First-principles data

Formula, Symmetry, Theory, Result, experiment
LaNbSe₄, P-1, r2SCAN+rVV10, atomic volume 26.1 Å³/atom, -
Au₂Si₃Bi, P2₁/m, DFT (r2SCAN), E_form 0.08 eV per atom, -
SrCuN, P4₂/mmc, the RPA on formation and cohesion (on r2SCAN's orbitals), ΔE_f^RPA -0.48 eV per atom; cohesive energy in the random-phase approximation 3.67 eV per atom, -
Fr₂AgGaF₆, Fm-3m, HSEsol, net magnetic moment μ 0.00 μB/atom, -
Ti₂Ni₃As₄, P-6m2, r2SCAN+rVV10, E_form -0.58 eV per atom, -
Zn₃Ta₂O₈, C2/c, hybrid DFT (HSE06), computed energy gap 5.46 eV, "band gap 4.5 eV (powder, UV-Vis diffuse reflectance)"
SrLaPt, Pmmn, r2SCAN+rVV10, E_form -0.79 eV per atom, -
Ni₅O₆, C2/m, r2SCAN+U, elastic shear modulus 90 GPa; Young's modulus E 228 GPa, -